How well do first-principles methods describe cubic Na2WO4?

### Lattice constant a
| source | value | notes |
|---|---|---|
| RPBE | 9.422 Å | calculated |
| vdW-DF2 | 9.258 Å | calculated |
| revTPSS | 9.168 Å | calculated |
| DFT-HSE06 | 9.148 Å | calculated |
| DFT-PBE | 9.247 Å | calculated |
| DFT-r2SCAN | 9.089 Å | calculated |
| rVV10 | 9.144 Å | calculated |
| HSEsol | 9.057 Å | calculated |
| DFT-PBEsol | 9.12 Å | calculated |
| PBE0 | 9.143 Å | calculated |
| DFT (LDA) | 8.931 Å | calculated |
| r2SCAN+rVV10 | 9.035 Å | calculated |
| SCAN | 9.029 Å | calculated |
| PBE+U | 9.251 Å | calculated |
| experiment | 9.13 Å | 298 K, time-of-flight neutron powder diffraction |
| experiment | 9.108 Å | spinel |

### Formation energy
| source | value | notes |
|---|---|---|
| r2SCANh | -2.317 eV/atom | calculated |
| DFT-PBE | -2.169 eV/atom | calculated |
| r2SCAN+U | -2.284 eV/atom | calculated |
| DFT (LDA) | -2.378 eV/atom | calculated |
| PET-OMATPES (a learned potential that was trained on r2SCAN), at its own relaxed structure and not DFT's | -2.306 eV/atom | calculated |
| DFT-PBEsol | -2.173 eV/atom | calculated |
| DFT-HSE06 | -2.162 eV/atom | calculated |
| PBE0 | -2.172 eV/atom | calculated |
| MS2 | -2.166 eV/atom | calculated |
| revPBE+D3 | -2.139 eV/atom | calculated |
| RPBE | -2.08 eV/atom | calculated |
| vdW-DF2 | -2.522 eV/atom | calculated |
| revTPSS | -2.101 eV/atom | calculated |
| DFT-r2SCAN | -2.339 eV/atom | calculated |
| experiment | -1545 kJ/mol, or -2.287 eV/atom | formation enthalpy, reaction calorimetry |

### Volume
| source | value | notes |
|---|---|---|
| revPBE+D3 | 13.68 Å³/atom | calculated |
| vdW-DF-cx | 13.75 Å³/atom | calculated |
| the RPA on the volume (on PBEsol's orbitals) | 13.43 Å³/atom | calculated |
| r2SCAN+D3 | 13.17 Å³/atom | calculated |
| PBE0 | 13.65 Å³/atom | calculated |
| DFT-PBE | 14.09 Å³/atom | calculated |
| HSE06+D3 | 13.05 Å³/atom | calculated |
| DFT (LDA) | 12.72 Å³/atom | calculated |
| PET-MAD-S 1.6 (machine-learned potential) | 13.32 Å³/atom | calculated |
| DFT-HSE06 | 13.67 Å³/atom | calculated |
| RPBE | 14.94 Å³/atom | calculated |
| DFT-r2SCAN | 13.41 Å³/atom | calculated |
| BEEF-vdW | 14.23 Å³/atom | calculated |
| DFT-PBEsol | 13.55 Å³/atom | calculated |
| experiment | 13.59 Å³/atom | 298 K, diffraction |

### Static dielectric constant
| source | value | notes |
|---|---|---|
| DFT-r2SCAN | 5.64 | calculated |
| BLYP | 6.63 | calculated |
| DFT-PBE | 6.42 | calculated |
| PBE+D3 | 5.87 | calculated |
| r2SCAN+D4 | 5.54 | calculated |
| DFT-PBEsol | 6.089 | calculated |
| PBE0 | 6.09 | calculated |
| RPBE | 7.15 | calculated |
| DFT (LDA) | 5.66 | calculated |
| r2SCAN+D3 | 5.45 | calculated |
| PBE+U | 6.51 | calculated |
| DFT-HSE06 | 6.1 | calculated |
| revPBE+D3 | 5.8 | calculated |
| B3LYP | 6.22 | calculated |
| experiment | 5.6 | ceramic, microwave frequency |
| experiment | 5.8 | ceramic, microwave frequency, cold sintered, over 92% dense |
| experiment | 5.7 | ceramic, microwave frequency, cold sintered, optimised sintering and heat treatment |

### Highest zone-center phonon (calculated without LO-TO splitting)
| source | value | notes |
|---|---|---|
| DFT-r2SCAN | 942 cm⁻¹ | calculated |
| r2SCANh | 959 cm⁻¹ | calculated |
| DFT-PBEsol | 923.6 cm⁻¹ | calculated |
| SevenNet-l3i5 (machine-learned potential) | 873.6 cm⁻¹ | calculated |
| experiment | 930 cm⁻¹ | cubic spinel, ceramic, Raman spectroscopy |
| experiment | 925 cm⁻¹ | cubic spinel, powder, 300 K, Raman spectroscopy |